{"compound": "ordered Mg0.5Zn0.5Se", "space_group": "No. 166", "system": "+2.25% shear strain between [11-20] and [0001]", "method": "HSE06@PBE", "calculated direct gap Eg,dir [eV]": 1.442}
{"compound": "Li3Sb", "space_group": "Fm-3m", "system": "-0.8% uniaxial strain along [110]", "method": "HSE06@PBE", "calculated direct gap Eg,dir [eV]": 3.219, "experimental value": "Li3Sb (Fm-3m): smallest direct gap = 3.1 eV (film, optical)"}